Compound; Symmetry; Case; Method; Remark; Result; expt.
hcp Cu; P63/mmc; (11-20) plane strained biaxially by -1.2%; ADP (force field); -; atomic volume 11.6 Å3/atom; unstrained Cu (Fm-3m): volume 11.60 Å³/atom (diffraction)
GeSi3O8; R3m; -; DFT-PBEsol; -; ΔEf -2.54 eV atom⁻¹; -
K2CoPdF6; P4/mmm; -; DFT-PBEsol; -; "D_calc 4.159 g/cm^3; ⟨dNN⟩ 2.190 angstrom"; -
coloradoite (HgTe); -; -; DFT-r2SCAN; doubtful; atomic volume 35.6 Å3/atom; volume 33.85 Å³/atom (diffraction)